- CaSiSr [No. 62]: hybrid DFT (HSE06) atomic volume 33.9 Å^3/atom [observed: volume 30.63 Å³/atom (diffraction)]
- Ca₂Pd₂Sn [No. 43]: DFT (r2SCAN) atomic volume 23.2 Å^3/atom
- GaGeP [No. 156]: DFT (r2SCAN) atomic volume 21.1 Å^3/atom
- B₂BeKN₃ [No. 63]: hybrid DFT (HSE06) atomic volume 13.2 Å^3/atom
- CdSe₅Zn₄ [No. 119]: DFT (r2SCAN) atomic volume 23.9 Å^3/atom
- B33 NiTi [No. 63]: DFT (r2SCAN) atomic volume 13.5 Å^3/atom [observed: NiTi (P21/m): volume 13.69 Å³/atom (diffraction)]
- AuLa [No. 62]: DFT (r2SCAN) atomic volume 27.6 Å^3/atom
- CaZn [No. 63]: DFT (r2SCAN) atomic volume 26.1 Å^3/atom
- Te₃Tl₅ [No. 140]: r²SCAN+rVV10 atomic volume 31.9 Å^3/atom [observed: volume 31.44 Å³/atom (diffraction)]
- AlCoO₈V₂ [No. 8], no spin: DFT (r2SCAN) atomic volume 10.6 Å^3/atom
- NiP₂ [No. 148]: DFT (r2SCAN) atomic volume 16.1 Å^3/atom [observed: NiP2 (C2/c): volume 14.50 Å³/atom (diffraction)]
- NaPbP [P63mc]: r²SCAN+rVV10 atomic volume 26.5 Å^3/atom
- AgAl₈Cd [No. 99]: DFT (r2SCAN) atomic volume 16.6 Å^3/atom
- K₁₃S₂ [No. 148]: DFT (r2SCAN) atomic volume 61.3 Å^3/atom
- YbBiSb [Cmcm]: DFT-PBE atomic volume 28.9 Å^3/atom
- O₄SrTe [No. 13]: hybrid DFT (HSE06) atomic volume 14.6 Å^3/atom [observed: O4SrTe (Pbcn): volume 15.40 Å³/atom (295 K, diffraction)]